Formula & Space group & Case & expt. & Theory & Mean atomic volume [Å^3/atom] \\
\hline
Cd8SnSiGe2 & I4/mmm & - & - & DFT-LDA & 22.3 \\
ordered Mg$_{0.5}$Zn$_{0.5}$O & Cm & - & - & MACE-MPA-0 (machine-learned potential) & 12.3 \\
TiZr$_{2}$Hf$_{2}$N$_{5}$ & Immm & -2% (010) biaxial strain & - & DFT (PBEsol) & 10.8 \\
ordered W$_{0.5}$Mo$_{0.5}$O$_{3}$ & P4/mmm & external pressure of 6 GPa & - & DFT (PBE) & 13.7 \\
ScRbH$_{4}$ & I$\bar{4}$m2 & - & - & DFT (PBEsol) & 15.7 \\
Ta$_{2}$O$_{5}$ & I4/mmm & - & Ta2O5 (Pmmm): volume = 12.73 Å³/atom (diffraction) & DFT (PBEsol) & 18.6 \\
Ga$_{2}$InSc$_{2}$Y$_{2}$N$_{7}$ & Imm2 & - & - & r2SCAN meta-GGA & 12.0 \\
TaZr$_{2}$TiSi$_{4}$ & Pmm2 & - & - & PET-OMat-S (machine-learned potential) & 16.7 \\
La$_{3}$GeN$_{3}$O$_{2}$ & Fmm2 & - & - & DFT (PBEsol) & 14.4 \\
R-Nb$_{2}$O$_{5}$ & - & - & volume = 14.64 Å³/atom (diffraction) & DFT-LDA & 13.6 \\
Ru$_{2}$CaGe$_{2}$ & I4/mmm & - & - & MACE-MPA-0 (machine-learned potential) & 18.9 \\
Ti$_{8}$CN$_{7}$ & Cmmm & - & - & GFN1-xTB (tight binding) & 9.3 \\